First-principles data

PBEsol gives the tin silicide SnSi3 (P3m1, no. 156) a DOS within ~0.4 eV of E_F of 0.174 states/eV per atom.
r2SCAN gives the manganese tantalum niobium oxide MnTa2NbO8 (Imm2, no. 44) (remark: not the ground state) a DOS within ~0.4 eV of E_F of 0.150 states/eV per atom, a near-E_F spin polarization of -60.03 % and a maximum local spin moment of 3.913 μ_B.
PBE gives SrPtCoAs2 (P21/c) a lattice parameter a of 9.676 Å, a b of 4.380 Å, a unit-cell parameter c of 8.726 Å and a lattice angle β of the conventional cell of 90.50 degrees.
PET-MAD-S 1.6 (machine-learned potential) predicts that B19 TiPd (Pmma) (+4.5% uniaxial strain along [010], other dimensions held) has a strain energy per atom of 20.98 meV per atom and an applied uniaxial stress (σ > 0 for tension) of 8.696 GPa.
LDA predicts that Zr2Se3S (Cm) has an average volume per atom of 23 Å³/atom.
mBJ predicts that NaLiNb2O6 (R3) has a calculated band gap of 3.9 eV.
SevenNet-l3i5 (machine-learned potential) predicts that L12 TiZn3 (Pm-3m, no. 221) (+2% [110] uniaxial strain) has an average volume per atom of 15 Å³/atom. In the lab, unstrained TiZn3 (Pm-3m) shows a volume of 15.20 Å³/atom (diffraction).
PBEsol gives GeSiN2O (Cm, no. 8) a static dielectric constant of 7.
PBE predicts that Ge3C (R3m, no. 160) (at 12 gigapascals) has a relative volume change of -11.18 %.
PET-OMat-S (machine-learned potential) predicts that ZrSi2O6 (C222, no. 21) has an average volume per atom of 17 Å³/atom.
r2SCAN gives GeZrO4 (Pc, no. 7) (fixed HfZrO4 cell) (remark: doubtful) a m_h* (harmonic average over directions) of 2.442 m₀.
r2SCAN predicts that zincblende zinc sulphide (F-43m, no. 216) (-2.4% [110] uniaxial strain) has an average volume per atom of 19 Å³/atom. Experimentally, unstrained ZnS (F-43m) has a volume of 20.51 Å³/atom (diffraction).
MEAM (force field) gives the Fe-Co compound FeCo7 (P-6m2, no. 187) (-0.8% (0001) biaxial strain) a strain energy per atom of 1.781 meV per atom and an average in-plane normal stress (+ tensile, − compressive) of -3.241 GPa.
PET-OMAD-S (machine-learned potential) predicts that the molybdenum gallium phosphide Mo6GaP (Pm-3, no. 200) has an arithmetic mean of the Voigt and Reuss shear moduli of 127.2 GPa, a Young's modulus E in the Hill approximation of 325.7 GPa, an elastic constant C11 of 472.8 GPa, an elastic constant C12 of 133.7 GPa, an elastic constant C44 of 104.9 GPa and a Voigt-Reuss-Hill Poisson ratio ν_VRH of 0.280.
PBE predicts that TaWMoP3 (Cm) (-1% biaxial strain in the (100) plane) has a lattice parameter a of 8.655 Å, a b of 3.235 Å, a unit-cell parameter c of 6.468 Å, a volumetric mass density of 10.34 g/cc, a mean nearest-neighbour distance of 2.457 Å and a minimum distance from P to its nearest neighbors of 2.442 Å.
PBEsol predicts that the Mn-Fe-Co-Ni compound MnFeCo3Ni3 (P4mm, no. 99) has a net spin moment of 1.3 μ_B/atom.